First-principles data

[DFT-r2SCAN] CsSbS2 [C2/c, No. 15] (remark: without LO-TO splitting): top zone-centre optical mode = 345 cm⁻¹
[DFT-r2SCAN] AgCuO2 [C2/m, No. 12]: mean atomic volume = 12.0 Å³ per atom; vs experimental value: AgCuO2 (R-3m): volume = 12.39 Å³/atom (diffraction)
[DFT-r2SCAN] NaBaGaH6 [F-43m, No. 216]: formation enthalpy = -0.27 eV/atom
[PBE with spin-orbit coupling, by independent particles and with the shift to HSE06's gap, where absorption reaches 1 per μm] PbTeI6 [R3], gap: HSE06, wavelength: 589, thickness: 500 (remark: by direct transitions alone, 0.09 eV above the indirect gap): photon energy at which the absorption coefficient reaches 1 μm⁻¹ with spin-orbit coupling = 1.82 eV
[DFT-r2SCAN] CaMg2Ge2 [I4/mmm]: formation enthalpy = -0.47 eV/atom
[the learned potential PET-MAD, at its own relaxed structure and not DFT's] LiPbSb [F-43m, No. 216]: MLIP-optimized volume = 25.78 Å³ per atom, ML-potential formation energy at its own relaxed geometry = -0.303 eV/atom, energy above hull (E_hull) from relaxation with only a machine learning interatomic potential = 76 meV per atom
[DFT-r2SCAN] TiMnFeCo [F-43m]: calculated E_gap = 0.00 eV
[DFT-r2SCAN] cubic perovskite CsMgF3: calculated density = 4.82 g/cc, E_hull (compound itself excluded from the hull) = 48 meV per atom, cohesive energy (E_coh) = 4.46 eV/atom